First-principles data

DFT (PBEsol) run on ScInGaAlSe6 (space group No. 146) finished: elastic-constant Debye temperature TD = 196.1 K
SevenNet-0 (machine-learned potential) run on chromium monosulfide (CrS) (space group No. 194) (remark: not the ground state) finished: atomic volume = 14.6 Å3/atom; vs experiment: volume = 14.81 Å³/atom (diffraction)
DFT (r2SCAN) run on TaAg3 intermetallic (space group No. 187) finished: elastic-constant Debye temperature TD = 230.7 K
HSEsol run on Ga2Al3B3N8 (space group No. 187) finished: calculated band gap = 2.38 eV
DFT (r2SCAN) run on titanium cobalt antimonide (Ti2CoSb) (space group No. 11) finished: d_avg (Ti site to first-shell neighbours) = 2.481 angstrom
SOGGA run on calcium gold phosphide (CaAu4P2) (space group No. 166) finished: atomic volume = 18.0 Å3/atom
MACE-MPA-0 (machine-learned potential) run on VMn2 (space group Fd-3m) finished: speed of sound (longitudinal, polycrystalline) = 6.312 km s⁻¹, transverse wave speed cT in a polycrystalline solid = 3.201 km s⁻¹, elastic-constant Debye temperature TD = 469.9 K
DFT-LDA run on boron monoselenide (BSe) (space group No. 166) finished: formation energy = -0.15 eV atom⁻¹
HSE06+D3(BJ) run on C4H4GaI3N2 (space group No. 2) finished: calculated band gap = 3.31 eV
hybrid DFT (HSE06) run on InHOSe (space group P21/m) (remark: doubtful: it includes the strain energy of another functional's geometry) finished: formation energy = -1.02 eV atom⁻¹
DFT (r2SCAN) run on Pd2AgCu3 intermetallic (space group No. 123) finished: mean density of states in a window of roughly ±0.2 eV centred on EF = 0.218 states/eV per atom, modulus of rigidity (Hill average) = 40.28 GPa, E_Hill = 111.1 GPa, energy difference ΔE with respect to the I4/mmm phase = 5.30 meV atom⁻¹, ν (Hill average) = 0.379
PET-OMAD-S+D3(BJ) (machine-learned potential) run on strontium silver tin sulfide (SrAg2SnS4) (space group No. 23), uniaxially strained by -0.8% along [010] finished: atomic volume = 21.8 Å3/atom
r2SCANh run on Zn2Ga2S2Se3 (space group P-3m1) finished: calculated band gap = 1.33 eV
hybrid DFT (HSE06) run on IrCo4Al5 intermetallic (space group No. 123) finished: atomic volume = 11.6 Å3/atom
DFT-LDA run on Y3Au4As4 (space group Immm) finished: mean density of states in a window of roughly ±0.4 eV centred on EF = 0.411 states/eV per atom
PET-MAD-S 1.6 (machine-learned potential) run on Ca2Ir2Al7Cd intermetallic (space group No. 10) finished: incompressibility = 78 GPa
HSE03 run on magnesium indium selenide (MgIn2Se4) (space group No. 111) finished: calculated band gap = 1.90 eV
DFT (r2SCAN) run on Mo2Br7Cl (space group Cm) finished: magnetic moment = 0.20 μ_B/atom
DFT (r2SCAN) run on C14 TaCo2 (space group No. 194), uniaxially strained by +1.5% along [11-20] finished: atomic volume = 12.4 Å3/atom; vs experiment: unstrained TaCo2 (Fd-3m): volume = 12.59 Å³/atom (diffraction)
vdW-DF3-opt2 run on rubidium cadmium titanium oxide (Rb2CdTiO4) (space group No. 82) finished: atomic volume = 18.5 Å3/atom
r2SCAN+D3(BJ) run on ordered Cs2Rb2Zn0.5Hg0.5Bi2 (space group No. 12), under an applied pressure of 1 GPa finished: atomic volume = 48.8 Å3/atom
HLE17 run on Zr2RuNiBi2 intermetallic (space group No. 122) finished: calculated Eg (direct) = 0.575 eV
DFT (r2SCAN) run on MnCr6Ga6 intermetallic (space group No. 71) (remark: doubtful) finished: magnetic moment = 0.37 μ_B/atom
DFT-LDA run on Cd2SnCuO4 (space group Imm2) (remark: doubtful: it includes the strain energy of another functional's geometry) finished: formation energy = -1.08 eV atom⁻¹
DFT (r2SCAN) run on Ba2IrCuAl4 intermetallic (space group No. 38), +1.2% (100) biaxial strain finished: atomic volume = 24.3 Å3/atom
N12-SX run on LuAgMo2O8 (space group P-3m1), at 20 GPa finished: calculated band gap = 3.74 eV; vs experiment: LuAgMo2O8 (scheelite-type, I41/a) at ambient pressure: band gap = 3.08 eV
DFT (r2SCAN) run on AlMnPd6 intermetallic (space group No. 123) finished: formation energy = -0.49 eV atom⁻¹
PET-MAD-S 1.6 (machine-learned potential) run on BeSnPSb (space group No. 9) finished: incompressibility = 61 GPa
DFT (PBEsol) run on Sc6IrCo5 intermetallic (space group No. 65), uniaxially strained by +1.5% along [001] finished: magnetic moment = 0.05 μ_B/atom
DFT (r2SCAN) run on SrEuAg2Cu2Ge4 (space group C222) finished: magnetic moment = 0.68 μ_B/atom
DFT (PBEsol) run on titanium tungsten platinum silicide (TiWPtSi3) (space group No. 38) finished: formation energy = -0.39 eV atom⁻¹
DFT (PBEsol) run on La2Zr2S7 (space group Fd-3m) finished: atomic volume = 24.1 Å3/atom